DFT results

Within r²SCAN, Y2CrSbO7 (space group Imma) (remark: the magnetic order is undecided) is found to have a largest atomic moment of 2.46 μB, a magnetisation of 0.26 T and a lead of parallel spins over the best other order of 0.0 meV per magnetic atom. Measurements on Y2CrSbO7 (pyrochlore, Cr/Sb disordered, Fd-3m) find a saturation moment per atom of 0.2355 μB (powder, in a saturating field, SQUID magnetometry).